Simulation summary

DFT (PBE) predicts that TiO₂(001) surface (space group No. 62) (thickness t = 9.0 Å) has a computed smallest direct gap of 2.840 eV. In the lab, bulk TiO2 (anatase, I41/amd) shows a smallest direct gap of 3.5 eV.
HSEsol gives AlZnScO₄(11-20) surface (space group No. 160) (thickness t = 8.0 Å) a computed smallest direct gap of 4.822 eV.
DFT (PBEsol) gives BiAl₃AsSb(11-20) surface (space group No. 156) (thickness t = 4.3 Å) a computed smallest direct gap of 1.595 eV.
PBE0@PBE gives Al₂InP₂As(11-20) surface (space group No. 156) (thickness t = 6.0 Å) a computed smallest direct gap of 1.994 eV.
PBE+D3(BJ) gives an isolated sheet of ZnPS₃ (space group No. 12) (1 ML) a computed smallest direct gap of 2.484 eV.
HSE03 gives Al₄GaP₅ (space group No. 160) a computed smallest direct gap of 2.897 eV.
vdW-DF gives In₄Te₂SeS (space group No. 6) a computed smallest direct gap of 0.272 eV.
DFT (PBEsol) gives SnPbS₂(10-10) surface (space group No. 166) (thickness t = 7.1 Å) a computed smallest direct gap of 0.834 eV.
r2SCAN meta-GGA gives ZnHgMg₂O₄(010) surface (space group No. 38) (thickness t = 12.0 Å) a computed smallest direct gap of 0.895 eV.
PBEsol+U predicts that TiSiO4 (space group Cmmm) has a computed smallest direct gap of 1.506 eV.
HSE06 hybrid DFT predicts that wurtzite CdTe(11-20) surface (thickness t = 6.9 Å) has a computed smallest direct gap of 2.659 eV. Experimentally, CdTe (P63mc) has a band gap of 1.47 eV (film, UV-Vis absorption).
DFT (PBEsol) predicts that cooperite (PtS) has a computed smallest direct gap of 0.171 eV. Measurements on PtS (P42/mmc) find a band gap of 0.64 eV (thermal gap).